Ir3Te4 (R-3m), +1.6% biaxial strain in the (11-20) plane by PET-OMat-S (machine-learned potential) => volume per atom 24.4 A^3/atom
Al5PAs3Sb (C222), C2 order with 40% unlike pairs by GFN1-xTB (tight binding) => volume per atom 22.2 A^3/atom
NbTe2 (P63/mmc, hexagonal) by r2SCAN+D3(BJ) => volume per atom 26.4 A^3/atom [lab value: NbTe2 (C2/m): volume 26.20 Å³/atom (diffraction)]
CoRu2Pd (P4/mmm, tetragonal) by MACE-MPA-0 (machine-learned potential) => volume per atom 13.5 A^3/atom
RuO4 (C2/c, monoclinic), (001) plane strained biaxially by -1% by PET-OMat-S+D3(BJ) (machine-learned potential) => volume per atom 15.4 A^3/atom
MnFe3Ni12 (P4/mmm, tetragonal) by MEAM (force field) => volume per atom 11.2 A^3/atom
Hf2N2Se (Immm) by vdW-DF3-opt1 => volume per atom 17.3 A^3/atom
HfAs2 (Pnma, orthorhombic) by DFT (PBEsol) => volume per atom 18.3 A^3/atom
Fe4CoAl2 (R-3m, rhombohedral), at a pressure of 6 GPa by DFT-LDA => volume per atom 10.5 A^3/atom
InAl2GaSb3As (Pm, monoclinic) by PET-OMat-S (machine-learned potential) => volume per atom 30.0 A^3/atom
TaW4CrN6 (P-6m2, hexagonal) by MACE-MPA-0 (machine-learned potential) => volume per atom 9.9 A^3/atom
InGa5P6 (Pmm2, orthorhombic) by PET-OMat-S (machine-learned potential) => volume per atom 21.7 A^3/atom
Hf3RuRh2 (P4/mmm), at 12 GPa by DFT (PBEsol) => volume per atom 15.8 A^3/atom
VNi2Si (P21/m, monoclinic), at a pressure of 20 GPa by MS2 => volume per atom 10.5 A^3/atom
InSO3H (P-1, triclinic) by DFT (PBEsol) => volume per atom 12.7 A^3/atom
L12 Pt3Ag (Pm-3m) by BLYP => volume per atom 17.0 A^3/atom [lab value: volume 14.83 Å³/atom (diffraction)]